DFT results

- Pb3CdSe4 (C2/m): GFN1-xTB (tight binding) (remark: without LO-TO splitting) highest phonon wavenumber at q = 0 (without LO–TO splitting) 177 cm⁻¹
- CoPtB2 (Amm2): HSE06 (remark: without LO-TO splitting) highest phonon wavenumber at q = 0 (without LO–TO splitting) 688 cm⁻¹
- Sr2GaTaO6 (C2/m): PBEsol (remark: without LO-TO splitting) highest phonon wavenumber at q = 0 (without LO–TO splitting) 835 cm⁻¹
- L12 TiPt3, +1% uniaxial strain parallel to [111]: EAM (force field) (remark: without LO-TO splitting) highest phonon wavenumber at q = 0 (without LO–TO splitting) 242 cm⁻¹
- Cd4SSeTe2 (P3m1): r2SCAN (remark: without LO-TO splitting) highest phonon wavenumber at q = 0 (without LO–TO splitting) 268 cm⁻¹
- BaCdCu2Zn (I-4m2), using the BaCdAu2Zn cell parameters: HSE06 (remark: without LO-TO splitting) highest phonon wavenumber at q = 0 (without LO–TO splitting) 119 cm⁻¹
- BaGaBO3F2 (P63/m): r2SCAN (remark: without LO-TO splitting) highest phonon wavenumber at q = 0 (without LO–TO splitting) 1282 cm⁻¹
- skippenite (Bi2Se2Te): r²SCAN+D3(BJ) (remark: without LO-TO splitting) highest phonon wavenumber at q = 0 (without LO–TO splitting) 172 cm⁻¹ [experiment: highest zone-centre phonon = 159 cm⁻¹ (rhombohedral tetradymite-type, 300 K, polarised micro-Raman)]